Simulation summary

compound & space group & case & functional & remark & result & observed \\
\hline
RbLaHfZrO$_{6}$ & Amm2, #38 & periodic 2/2 multilayer & HSE06@PBE & - & theoretical band gap 5.2 eV & - \\
BaO$_{2}$ & Cmcm, #63 & - & DFT-PBEsol & - & volume 21 Å³/atom & BaO2 (I4/mmm): volume = 16.33 Å³/atom (diffraction) \\
MgCdZn2S4 & P3m1 & 2 + 2 superlattice & MACE-MPA-0 (machine-learned potential) & - & formation energy -0.9 eV/atom & - \\
MoVSe$_{4}$ & P-6m2, #187 & - & vdW-DF-cx & - & net magnetic moment 0.1 μB/atom & - \\
MoSeTe & - & freestanding sheet, parallel-stacked bilayer, Te on top of Mo & HSE06@PBE & doubtful & electron affinity 4.4 eV & - \\
MgZnO$_{2}$ & P3m1, #156 & periodic 1/1 multilayer & HSE06@PBE & - & theoretical band gap 3.5 eV & Mg0.5Zn0.5O (alloy): band gap = 4.5 eV (film) \\
Cd₄TeSSe₂ & P3m1 & 1/1 SL & DFT (r2SCAN) & - & density 5.397 g/cm³; mean distance to the nearest neighbour 2.640 Å; lattice constant a 4.371 Å; lattice constant c 14.27 Å; mean distance from S to its 4 nearest neighbours 2.600 Å; mean distance from Te to its 4 nearest neighbours 2.788 Å & - \\
InS & - & freestanding sheet & HSE06@PBE & - & theoretical band gap 2.7 eV & - \\